Computed values

orthorhombic Li₂O (Pnma, no. 62), Sb_O
functional: r²SCAN, against HSE06's band edges
defect emission peak energy: 3.03 eV
defect capture barrier Eb (classical): 2.17 eV

Fe11Rh5 (P4/mmm), (201) surface
functional: r2SCAN
surface energy σ: 2.55 J/m²

tetragonal NbMo₄ (I4/mmm, no. 139)
functional: r2SCAN
formation energy per atom: -0.07 eV per atom

tetragonal CaLaAlO₄ (I4mm, no. 107)
functional: HSE06
atomic volume: 12.0 Å3/atom

monoclinic ThB₄O₈ (C2/c, no. 15)
functional: HSE06 with spin-orbit coupling where it matters, at 300 K
hole density-of-states effective mass (HSE06): 5.38 mₑ

Ba24Cr7O44(SO4) (Cm)
functional: r2SCAN
bulk modulus B: 37 GPa

hexagonal BaGeTeO₆ (P6̄c2, no. 188), neutral V_O, O-rich
functional: HSE06
formation energy: 2.80 eV

Mg2GeO4 (Imma)
functional: r2SCAN
atomic volume: 10.3 Å3/atom
experiment: Mg2GeO4 (Fd-3m): volume 10.01 Å³/atom (diffraction)

orthorhombic MgH₂ (Pbca, no. 61)
functional: r2SCAN
atomic volume: 8.9 Å3/atom
experiment: MgH2 (P42/mnm): volume 10.27 Å³/atom (diffraction)

tetragonal Sr₄Bi₂O (I4mm, no. 107), Na_Sr
functional: a hydrogen-like model (on r²SCAN+rVV10's band mass)
remark: a hydrogen-like estimate
acceptor ionisation energy (EA − EV): 0.01 eV
depth of the deepest CTL from the closest band edge: 0.01 eV

tetragonal HgSnAs₂(100) slab (I4̄2d, no. 122)
functional: RPBE
remark: relaxed again to a volume 9% larger than its try's
DFT-RPBE CO adsorption energy: -0.03 eV
DFT-RPBE COOH adsorption energy: -0.02 eV
E_ads(CO) − E_ads(COOH) (RPBE): -0.01 eV

trigonal LiSc₁₅C₈ (P3m1, no. 156)
functional: r2SCAN
remark: the magnetic order is undecided
magnetization M: 0.02 μB/atom

hexagonal Pd₇B₃(213̄0) slab (P6₃mc, no. 186)
functional: r2SCAN
surface energy σ: 1.64 J/m²

calcite-type InBO₃(101̄4) slab
functional: HSE06, as a correction to r²SCAN
electron affinity χ calculated with HSE06: 3.75 eV
ionization potential from the HSE06 hybrid functional: 8.46 eV

triclinic Ag₈BiGa₇Se₈S₈(1̄11) slab (P1, no. 1)
functional: r2SCAN
surface energy σ: 0.36 J/m²

monoclinic Bi₃SbSe₆ (P2₁/m, no. 11)
functional: r²SCAN+D4
atomic volume: 29.5 Å3/atom

CsSCN (Pnma), (012) surface
functional: r²SCAN+rVV10
surface energy σ: 0.25 J/m²

orthorhombic BaZn₂O₃ (Cmc2₁, no. 36)
functional: a search for surface states (r²SCAN)
remark: may differ on a face or cut of like energy
calculated portion of the bandgap spanned by surface states: 0.03 eV
calculated in-gap extent of occupied surface states above the bulk VBM: 0.03 eV
calculated extent of unoccupied surface states into the band gap: 0.00 eV

tetragonal ScNiGa₅(112) slab (P4/mmm, no. 123)
functional: r2SCAN
remark: on (112), C nearest to Ga, O to Ga and Sc
r2SCAN energy of CO₂ fragments coadsorbed on neighboring sites: -0.30 eV

orthorhombic Tm₄Ga₃Si (Pmm2, no. 25)
functional: r2SCAN
remark: 4f moments left out; the magnetic order is undecided
largest atom-resolved magnetic moment: 0.07 μB
saturation magnetisation μ_0M_s: 0.06 T
magnitude of the spin polarization at the Fermi level: 1 %
magnetic energy difference ΔE = E_other − EFM (lowest-energy other order): 3 meV per magnetic atom

tetragonal AgHg₂InTe₄(110) slab (I4̄2m, no. 121)
functional: r²SCAN+rVV10
semi-local DFT ionization potential (IP): 5.04 eV
semi-local DFT electron affinity (EA): 4.89 eV

double perovskite La₂MgSnO₆
functional: HSE06
calculated minimum direct band gap: 6.02 eV

monoclinic Pb₂Ti₃O₈ (C2/m, no. 12), Hᵢ
functional: r²SCAN+rVV10, against HSE06's band edges
depth of the deepest CTL from the closest band edge: 0.54 eV
donor ionization energy: 0.54 eV
acceptor ionisation energy (EA − EV): 2.28 eV
E_f(H_i⁺) at the VBM referenced to H₂(g): -0.80 eV

orthorhombic Y₄CuTe₃ (Cmmm, no. 65)
functional: r2SCAN
ρ: 5.90 g/cm3
E_hull (compound itself excluded from the hull): 50 meV per atom
cohesive energy Ec: 4.61 eV per atom
DOS at the Fermi level: 0.72 per eV per atom

rhombohedral Ti₂CN (R3̄m, no. 166)
functional: r2SCAN
surface energy γ of the lowest-energy face in its most stable termination at the nitrogen-rich limit: 1.57 J/m²
Φ (lowest-energy face, lowest-energy termination, N-rich limit): 3.41 eV

In2SeS2 (I41md)
functional: an optimally tuned hybrid (PBE-based, with a spin-orbit correction)
calculated Eg^dir − Eg (optimally tuned hybrid): 0.00 eV

trigonal CaCd₄Te₅ (P3m1, no. 156)
functional: r²SCAN+rVV10
ρ: 5.16 g/cm3
E_hull (compound itself excluded from the hull): 87 meV per atom
cohesive energy Ec: 2.72 eV per atom

antifluorite Mg₂Si, elements: metals
functional: r2SCAN
minimum anti-site pair energy: 4.34 eV

monoclinic GeVTe₆ (C2/m, no. 12)
functional: r²SCAN+rVV10
ρ: 6.24 g/cm3
E_hull (compound itself excluded from the hull): 31 meV per atom
cohesive energy Ec: 3.17 eV per atom

vacancy-ordered double perovskite K2TiCl6 (Fm-3m)
functional: HSE06
calculated minimum direct band gap: 3.41 eV

rhombohedral Ti₆Al₇ (R3̄m, no. 166)
functional: PBEsol
formation energy per atom: -0.35 eV per atom

monoclinic Ag₂In₂Te₃S (C2, no. 5)
functional: HSE06+D3
magnetization M: 0.00 μB/atom